DFT results

| Formula | Space group | System | Method | Remark | Result | experimental value |
|---|---|---|---|---|---|---|
| orthorhombic RbBF4 | Pnma | - | DFT-r2SCAN | - | atomic volume 15.1 Å³/atom | volume = 15.61 Å³/atom (diffraction) |
| rocksalt CeS | - | - | DFT-r2SCAN | - | atomic volume 24.5 Å³/atom | volume = 24.11 Å³/atom (diffraction) |
| Mg(pyrazine)2TiF6 | - | - | r²SCAN-D4 geometry with van der Waals radii | - | largest free sphere diameter Df 3.53 angstrom | - |
| orthorhombic BaTh2RhIr2 | Cmcm | - | DFT-PBE | - | atomic volume 25.7 Å³/atom | - |
| BaYI5 | P21/m | - | DFT-HSE06 | - | computed direct band gap 3.13 eV | - |
| 3R-CuAlO2 | - | - | r²SCAN+rVV10 | - | volumetric mass density 5.18 g/cm^3; formation energy with respect to competing phases -20 meV/atom; E_coh per atom 5.72 eV atom⁻¹ | density = 5.104 g/cm³ (rhombohedral, X-ray) |
| vacancy-ordered double perovskite K2PdCl6 | Fm-3m | - | r²SCAN+rVV10 | - | volumetric mass density 2.97 g/cm^3; E_coh per atom 3.04 eV atom⁻¹ | - |
| orthorhombic Y2AsO2 | Cmce | - | DFT-r2SCAN | - | volumetric mass density 4.98 g/cm^3; formation energy with respect to competing phases 71 meV/atom; E_coh per atom 6.35 eV atom⁻¹ | - |
| {Y12}[Sc6Al2](Al12)O48 (dopant: Ce) | - | - | VASP (PBE) | - | lattice parameter a of the host crystal 12.346 angstrom; emission energy Eem 2.461 eV; vibrational broadening at 300 K 233 meV | - |
| SiO2 with the ATS framework at 305 K and 8 bar | - | - | PBE-D3(BJ) | - | energy relative to quartz 10.2 kJ/mol per T | - |
| GaAs containing 10^20.35 Be atoms/cm³, grown at 900 °C and anion richness 0.5 (0 = anion-poor, 1 = anion-rich) | - | - | VASP (PBEsol with hybrid band edges) | - | log10 hole carrier concentration (cm-3) 20.15; dopant chemical potential relative to saturation 0.0385 eV | - |
| orthorhombic Ac2Sn2O7 | Cmc21 | - | DFT-r2SCAN | - | volumetric mass density 8.22 g/cm^3; formation energy with respect to competing phases 31 meV/atom; E_coh per atom 5.77 eV atom⁻¹ | - |
| hexagonal LaTeF | P63/mmc | - | DFT-r2SCAN | - | computed electronic band gap 1.27 eV | - |
| tetragonal CsPbI3 | P4/mmm | - | DFT-HSE06 | - | computed electronic band gap 1.68 eV | - |
| In2O3: In2O3 with 2 Sn added and 3 In removed, in charge state −1, structure 5093fa | - | - | DFT-r2SCAN | - | relative energy (starting structure = 0) -0.42 eV | - |
| trigonal Na2PdCl6 | P-31m | - | DFT-HSE06 | - | computed electronic band gap 2.89 eV | - |
| tetragonal BaPrFe2Si6 | P4mm | no spin | DFT-r2SCAN | - | enthalpy of formation -0.23 eV atom⁻¹ | - |
| 4H-BP layer (d = 20 µm, doping N = 6.83·10¹⁵ cm⁻³) | - | - | VASP (mBJ) | - | breakdown voltage VB 628 V; peak breakdown field 1.26 MV/cm; E(αn = 10⁴ cm⁻¹) 1.34 MV/cm | - |
| hexagonal Ca3GeO5 | P63mc | - | DFT-r2SCAN | - | atomic volume 14.3 Å³/atom | - |
| trigonal TcPt3B | P-3m1 | - | DFT-r2SCAN | - | volumetric mass density 17.32 g/cm^3; formation energy with respect to competing phases 88 meV/atom; E_coh per atom 6.08 eV atom⁻¹; total density of states (TDOS) at EF 1.18 per eV per atom | - |
| PbSO3 | P21/m | - | DFT-r2SCAN | - | atomic volume 14.7 Å³/atom | volume = 14.77 Å³/atom (diffraction) |
| rhombohedral HoInCl6 | R-3 | - | r²SCAN+rVV10 | - | volumetric mass density 4.02 g/cm^3; formation energy with respect to competing phases 35 meV/atom | - |
| GaSb, doped with 10^19.4 cm⁻³ Zn, grown at 500 °C with anion share 0.65 | - | - | HSE (33% exact exchange) defect energies in mass action | in holes, at the solubility limit | base-10 logarithm of the doping limit per cm³ 20.38 | - |
| CaScPd2 | Fm-3m | - | DFT-PBE | - | enthalpy of formation -0.72 eV atom⁻¹ | - |
| rhombohedral Lu3InS6 | R3 | - | DFT-r2SCAN | - | enthalpy of formation -1.90 eV atom⁻¹ | - |
| tetragonal Ru2GaGe | P4/mmm | - | DFT-r2SCAN | - | enthalpy of formation -0.30 eV atom⁻¹ | - |
| Y2In | P63/mmc | - | DFT-PBE | - | atomic volume 28.5 Å³/atom | volume = 28.26 Å³/atom (diffraction) |
| tetragonal Mo5Si3 | - | - | r²SCAN+rVV10 | - | enthalpy of formation -0.41 eV atom⁻¹ | formation enthalpy = -285 kJ/mol (298 K) |
| cubic Pa3Ir | Pm-3m | - | DFT-PBE | - | net magnetic moment μ 0.00 μB/atom | - |
| (110)-oriented cubic YNi surface | Pm-3m | no spin | DFT-r2SCAN | - | surface energy σ 1.18 J/m^2 | - |
| rhombohedral KPrTe2 | R-3m | - | r²SCAN+rVV10 | - | volumetric mass density 4.81 g/cm^3; formation energy with respect to competing phases -128 meV/atom | - |
| tetragonal GdRuP | P4/nmm | - | DFT-r2SCAN | - | volumetric mass density 8.66 g/cm^3; formation energy with respect to competing phases 104 meV/atom; E_coh per atom 5.66 eV atom⁻¹; total density of states (TDOS) at EF 0.39 per eV per atom | - |